Calculated properties

formula  space group  system  theory  remark  result  experiment
AlGaBAs3  Cm  -  hybrid DFT (HSE06)  -  lattice parameter a 12.63 Å; length of lattice vector b 3.766 Å; unit-cell parameter c 5.451 Å; mass density 4.716 g/cc; nearest-neighbor distance averaged over all atoms 2.213 Å; β (conventional cell) 115.5 degrees  -
CoMnO4  C2/m  isolated sheet, 1 layer  HISS  doubtful: this k-mesh is coarse for a metal  ionization energy 10.3 eV  -
Al2SrS4  Cccm  -  DFT (r2SCAN)  -  bulk modulus 40 GPa  -
Sn4GeSi7  P1  Al-on-Sn substitution (site 2 of 4), 1 in 12  DFT (LDA)  doubtful: it includes the strain energy of another functional's geometry  ΔE_sub -0.1 eV  -
Ti5HfN5  C2/m  W-on-Hf substitution, 1 in 4  GAM  -  DOS within ~0.4 eV of EF 0.490 states/eV per atom  -
hexagonal diamond Si(10-11) slab  -  4.4 Å film, hydrogen-capped  hybrid DFT (HSE06)  -  theoretical electronic band gap 2.4 eV  bulk Si (4-layer polytype, P63/mmc): band gap = 1.2 eV (optical transmission)
LaSeCl(100) slab  Pnma  7.5 Å film  hybrid DFT (HSE06)  -  electron affinity 3.7 eV  -
Al2Nb2Ti3(10-11) slab  R-3m  7.6 Å film  SCAN+rVV10  -  γ_surf 2.5 J/m²  -
ZnLiKTe2  I-4m2  -  DFT-PBEsol  -  formation enthalpy -0.8 eV atom⁻¹  -
ZnCu2O4  C2/c  neutral Zn on the Cu site, 28-atom cell, from the pure elements  DFT (r2SCAN)  -  ΔEf -0.3 eV  -
ZnCoY2  Fm-3m  -  PBEsol+DMFT  -  long-time d-shell moment in the paramagnet (maximum over sites) 0.458 μB; maximum short-time (τ = 0) d-shell moment 1.518 μB  -
FeTi3N  Cmcm  -  hybrid DFT (HSE06)  -  DOS within ~0.4 eV of EF 0.376 states/eV per atom  -
In2PtMg6  P31m  Zn-on-Pt substitution, 1 in 6  DFT-PBEsol  -  ΔE_sub 1.7 eV  -
Al4Ga3ZnBa2  C222  Cd-on-Ga substitution (5-fold site), 1 in 9  hybrid DFT (HSE06)  -  DOS within ~0.4 eV of EF 0.271 states/eV per atom  -
tetragonal Heusler Rh2MnSb(100) slab  -  8.2 Å film  r²SCAN+rVV10  -  DOS within ~0.2 eV of EF 0.497 states/eV per atom; spin polarization around the Fermi energy 20.02 %; highest spin magnetic moment among all atomic sites 4.452 μB  -
Ag3Te2  P-421m  -  HSE03  -  theoretical electronic band gap 0.0 eV  -